LiSc2NbO6 (R3); PBEsol; static ε_r 21.0
chalcopyrite magnesium silicon nitride; PET-OMat-S (machine-learned potential); V/N 10.8 Å³/atom
BaZnCu2P2 (P-3m1); r2SCAN; density ρ 6.033 g/cc; nearest-neighbor distance averaged over all atoms 2.567 Å; lattice constant a 4.059 Å; length of lattice vector c 7.558 Å; mean distance d_avg of the 12 nearest atoms from the Zn site 2.704 Å
Fe2TaZr (P4/mmm, No. 123); HSE06 (remark: doubtful); V/N 16.7 Å³/atom
AsCs2Mg2Sb (P4mm, No. 99); N12; enthalpy of formation -0.44 eV atom⁻¹
AsCaHg (P-1, No. 2); HISS; computed band-gap energy 0.79 eV
AgGaTe3Zn (Cm, No. 8); rSCAN; hole effective mass m_h* harmonically averaged over directions 0.603 m_e
Ta4Nb3 (P6/mmm); PBEsol; density of electronic states g(E) within roughly 0.4 eV on either side of the Fermi level 0.981 states/eV per atom; G_VRH 49.81 GPa; VRH Young's modulus 137.6 GPa; single-crystal elastic constant C11 274.8 GPa; single-crystal elastic constant C12 149.1 GPa; single-crystal elastic constant C13 146.0 GPa
ordered Ge0.375Si0.625 (R3m, No. 160), under uniaxial strain of +0.8% in the [0001] direction; Tersoff (force field) (remark: without LO-TO splitting); highest phonon wavenumber at q = 0 (without LO–TO splitting) 511 cm⁻¹
ε1-tricopper germanide (Pmmn, No. 59), +3% equibiaxial strain in (010); r2SCAN (remark: doubtful); E_strain 12.30 meV atom⁻¹
cotunnite HfO2 (Pnma), -1.2% biaxial strain in the (001) plane; RS-DDH; computed lowest direct band-gap energy E_dir 5.116 eV; vs lab value: unstrained HfO2 (monoclinic, P21/c): smallest direct gap 5.61 eV (powder, 300 K, diffuse reflectance)
barium monosilicide (Pnma, No. 62); vdW-DF-cx; computed band-gap energy 0.00 eV
AgCuGa2O4 (P-6m2, No. 187), at p = 3 GPa; r2SCAN (remark: without LO-TO splitting); highest phonon wavenumber at q = 0 (without LO–TO splitting) 757 cm⁻¹
Ta4W (R-3m, No. 166); HSE06; density of electronic states g(E) within roughly 0.2 eV on either side of the Fermi level 0.856 states/eV per atom
K2Se4TlV (I-42m, No. 121), under uniaxial strain of +1% in the [001] direction; PET-OMat-S+D3(BJ) (machine-learned potential); lowest Γ-point phonon frequency excluding acoustic modes (imaginary reported as negative) 40.39 cm⁻¹
C4Nb2SiTa (P3m1, No. 156), at p = 4.5 GPa; LDA; V/N 12.4 Å³/atom
CdMg2O8Sn2Zn (Imm2, No. 44); PBEsol; V/N 12.1 Å³/atom
ordered Ga2Se2.5S0.5 (Cm, No. 8); Hartree-Fock; G_VRH 17.07 GPa; VRH Young's modulus 40.07 GPa; Γ-point frequency of the computational cell's topmost phonon branch 376.1 cm⁻¹; energy of mixing ΔE_mix (reference states: Ga2S3 and Ga2Se3, both in space group Cm) 5.070 meV atom⁻¹; Poisson's ratio (Voigt–Reuss–Hill average) 0.174; polycrystalline longitudinal sound velocity 3.338 km/s
C2CaN2Se2 (C2/c, No. 15); r2SCAN; lowest Γ-point phonon frequency excluding acoustic modes (imaginary reported as negative) 51.09 cm⁻¹; average high-frequency dielectric constant 3.781; orientationally averaged refractive index in the long-wavelength limit 1.945
MoNbP3V (R3, No. 146), under biaxial strain of +1.6% in the (0001) plane, other dimensions fixed; HSE06; density of electronic states g(E) within roughly 0.2 eV on either side of the Fermi level 0.409 states/eV per atom; E_strain 9.283 meV atom⁻¹; mean biaxial stress (tension positive) 6.370 GPa
VP4 (C2/c); PET-OMat-S (machine-learned potential) (remark: without LO-TO splitting); highest phonon wavenumber at q = 0 (without LO–TO splitting) 466 cm⁻¹
Ge3Si (P-4m2); HSE06; computed band-gap energy 0.95 eV
AlO6Sb2Sc (R3m, No. 160); LDA; enthalpy of formation -2.42 eV atom⁻¹
AuNi4Sc (F-43m, No. 216); SevenNet-0 (machine-learned potential) (remark: without LO-TO splitting); highest phonon wavenumber at q = 0 (without LO–TO splitting) 322 cm⁻¹